Task: estimate the r2SCAN+rVV10 result for diaspore (AlO(OH)) (Pnma).
Answer: hole self-trapping energy 0.83 eV and position of the hole polaron level relative to the valence band edge 2.47 eV

Task: estimate the DFT-r2SCAN result for CdBaSiS4 (Ama2).
Answer: E_form -1.36 eV per atom

Q: What does r2SCAN+rVV10 give for LaKTe2(10-14) (R-3m)?
A: The ionisation potential (IP) with the slab's exchange-correlation functional is 4.93 eV and the electron affinity calculated with the slab's functional is 3.01 eV.

Task: estimate the DFT-r2SCAN result for NiThAs2 (P4/nmm) (remark: the magnetic order is undecided).
Answer: largest atom-resolved magnetic moment 0.24 Bohr magnetons, magnetic polarization J 0.04 T, Fermi-level spin polarization magnitude 72 % and E(lowest non-FM order) − E(FM) 0.0 meV per magnetic atom

Q: What does r2SCAN+rVV10 give for AlTe2 (C2/m)?
A: The magnetic moment per atom is 0.00 Bohr magnetons per atom.

Q: What does DFT-r2SCAN give for NaH (P63/mmc)?
A: The computed band gap is 2.99 eV.

Q: What does HSE06+D3 give for CuAu-ordered Ga0.5Al0.5As?
A: The magnetic moment per atom is 0.00 Bohr magnetons per atom.

Task: estimate the BEEF-vdW result for Sn2GaIrLa (P4/nmm).
Answer: computed band gap 0.00 eV

Task: estimate the r2SCAN+rVV10 result for Sn2BaN2 (P-3m1).
Answer: calculated density 6.59 g/cm3 and cohesion energy 3.96 eV per atom

Task: estimate the DFT-r2SCAN result for CaCN2 (R-3m).
Answer: mean atomic volume 14.5 Å³/atom
Experimentally, it has a volume of 14.54 Å³/atom (diffraction).

Q: What does DFT-PBE give for Ag2LaSi2 (I4/mmm)?
A: The calculated density is 6.84 g/cm3, the E_compound − E_competing phases is -32 meV/atom, the cohesion energy is 4.16 eV per atom and the DOS(EF) is 0.27 per eV per atom.

Task: estimate the DFT (LDA) result for Sn15Mo4Ti9Hf12 (P63/mcm).
Answer: calculated density 10.37 g/cm3 and DOS(EF) 0.68 per eV per atom

Q: What does DFT-r2SCAN give for alpha-quartz SiO2?
A: The calculated density is 2.63 g/cm3 and the cohesion energy is 6.47 eV per atom.
In experiments on it, the density is 2.65 g/cm³ (β-quartz (low-temperature form, trigonal), 293 K) and the cohesive energy is 6.41 eV per atom (α-quartz).

Q: What does VASP (HSE06 on PBE+U geometries) give for Cd in a 20 nm thick Ga17In19N36 layer?
A: The base-10 logarithm of the SRH lifetime τ_SRH is -5.11 s.

Task: estimate the DFT-HSE06 result for AuKS (Cmcm).
Answer: computed smallest direct gap 3.25 eV

Q: What does DFT-PBE give for Ni4CsS4 (R-3m)?
A: The calculated density is 4.20 g/cm3, the cohesion energy is 4.09 eV per atom and the DOS(EF) is 0.66 per eV per atom.